Calculated properties

compound, symmetry, method, remark, result, measured
Fe2Na2SeS3, No. 4, DFT-r2SCAN, -, theoretical smallest valence-to-conduction band separation at the same k-point 1.25 eV, -
La3Ti2N5I2, P4mm, r2SCANh, -, theoretical smallest valence-to-conduction band separation at the same k-point 0.49 eV; density 5.88 g cm⁻³; energy above the lowest-energy combination of other phases 370 meV atom⁻¹, -
NbTl3Se4, No. 217, DFT-HSE06, -, theoretical smallest valence-to-conduction band separation at the same k-point 2.76 eV, -
Th2AsON, No. 67, DFT-HSE06, -, theoretical smallest valence-to-conduction band separation at the same k-point 1.29 eV; theoretical SOC-corrected band gap 1.12 eV; density 9.69 g cm⁻³; energy above the lowest-energy combination of other phases -10 meV atom⁻¹, -
TcMnSb2O6, No. 146, DFT-HSE06, -, theoretical smallest valence-to-conduction band separation at the same k-point 2.23 eV, -
TaTi2GaO8, No. 47, DFT-HSE06, -, theoretical smallest valence-to-conduction band separation at the same k-point 2.89 eV, -
Ag2HgGeSe4, Pmn21, DFT-HSE06, -, theoretical smallest valence-to-conduction band separation at the same k-point 0.58 eV, -
KScTe4, P4/nbm, DFT-HSE06, -, theoretical smallest valence-to-conduction band separation at the same k-point 1.24 eV, -
Au5Ag3S4, No. 1, r2SCAN+rVV10, -, theoretical smallest valence-to-conduction band separation at the same k-point 1.21 eV, -
Ba2MgMoO6, Fm-3m, DFT-HSE06, -, theoretical smallest valence-to-conduction band separation at the same k-point 3.51 eV, "band gap = 2.7 eV (powder, diffuse reflectance)"
2H-gallium phosphide, -, r2SCANh, -, theoretical smallest valence-to-conduction band separation at the same k-point 2.24 eV; density 4.14 g cm⁻³; energy above the lowest-energy combination of other phases 10 meV atom⁻¹, "GaP (F-43m): density = 4.14 g/cm³; GaP (wurtzite, P63mc): band gap = 2.13 eV (nanostructure, 4 K)"
ZnMgF4, No. 88, DFT-HSE06, -, theoretical smallest valence-to-conduction band separation at the same k-point 7.38 eV, -
PrHCl2, No. 194, DFT-HSE06, 4f levels left out, theoretical smallest valence-to-conduction band separation at the same k-point 5.35 eV, -
magnesium molybdate (MgMoO4), No. 63, DFT-HSE06, -, theoretical smallest valence-to-conduction band separation at the same k-point 5.48 eV, "MgMoO4 (C2/m): band gap = 4.97 eV (single crystal, optical absorption edge)"
TiMgCu2O4, No. 15, DFT-HSE06, -, theoretical smallest valence-to-conduction band separation at the same k-point 2.80 eV, -
Hg3S2, No. 5, HSE06+D3, -, theoretical smallest valence-to-conduction band separation at the same k-point 1.69 eV; theoretical SOC-corrected band gap 1.40 eV; density 9.21 g cm⁻³; energy above the lowest-energy combination of other phases 29 meV atom⁻¹, -
fluorite-type magnesium fluoride, -, r2SCAN0, -, theoretical smallest valence-to-conduction band separation at the same k-point 10.91 eV; density 3.55 g cm⁻³; energy above the lowest-energy combination of other phases 162 meV atom⁻¹, "MgF2 (P42/mnm): band gap = 12.4 eV (reflectance); MgF2 (sellaite, P42/mnm): density = 3.15 g/cm³ (given as specific gravity)"
Mn4BaSiP2, No. 123, DFT-r2SCAN, -, theoretical smallest valence-to-conduction band separation at the same k-point 0.25 eV, -
PdTe2I6, No. 2, DFT-HSE06, -, theoretical smallest valence-to-conduction band separation at the same k-point 1.90 eV, -
sodium tetrafluoroferrate (NaFeF4), No. 36, DFT-HSE06, -, theoretical smallest valence-to-conduction band separation at the same k-point 5.21 eV, -
K2P3, No. 70, LAK, -, theoretical smallest valence-to-conduction band separation at the same k-point 1.42 eV, -
PtCs2I4Cl2, No. 139, DFT-HSE06, -, theoretical smallest valence-to-conduction band separation at the same k-point 1.37 eV, -
orthorhombic strontium hafnate, No. 62, DFT-HSE06, -, theoretical smallest valence-to-conduction band separation at the same k-point 5.84 eV, "SrHfO3 (Pnma): band gap = 6.1 eV (film, spectroscopic ellipsometry)"
alpha-aluminum oxide, No. 167, r2SCAN0, -, theoretical smallest valence-to-conduction band separation at the same k-point 9.74 eV; density 4.07 g cm⁻³; energy above the lowest-energy combination of other phases -370 meV atom⁻¹, "band gap = 8.8 eV, density = 3.99 g/cm³ (hexagonal-rhombohedral, ceramic)"
Ag3KTe2, No. 164, HSEsol, -, theoretical smallest valence-to-conduction band separation at the same k-point 2.51 eV; density 5.05 g cm⁻³, -
SrTcN3, C2/c, DFT-HSE06, -, theoretical smallest valence-to-conduction band separation at the same k-point 2.61 eV, -
ilmenite-type magnesium metagermanate, No. 148, PBE0, -, theoretical smallest valence-to-conduction band separation at the same k-point 6.88 eV; density 4.98 g cm⁻³; energy above the lowest-energy combination of other phases 15 meV atom⁻¹, "density = 4.97 g/cm³ (ilmenite); MgGeO3 (Pbca): optical gap = 5.68 eV (polycrystal, 295 K, diffuse reflectance)"
MnSbO3, No. 62, r2SCAN+U, -, theoretical smallest valence-to-conduction band separation at the same k-point 0.56 eV, -
CrTlCl3, No. 63, DFT-PBE, -, theoretical smallest valence-to-conduction band separation at the same k-point 0.81 eV, -
KCaP, P63/mmc, HSEsol, -, theoretical smallest valence-to-conduction band separation at the same k-point 2.03 eV; density 2.48 g cm⁻³, -
MoLuBO6, No. 4, DFT-HSE06, -, theoretical smallest valence-to-conduction band separation at the same k-point 4.44 eV, -
TiCrCs2N4, No. 216, DFT-HSE06, -, theoretical smallest valence-to-conduction band separation at the same k-point 1.19 eV, -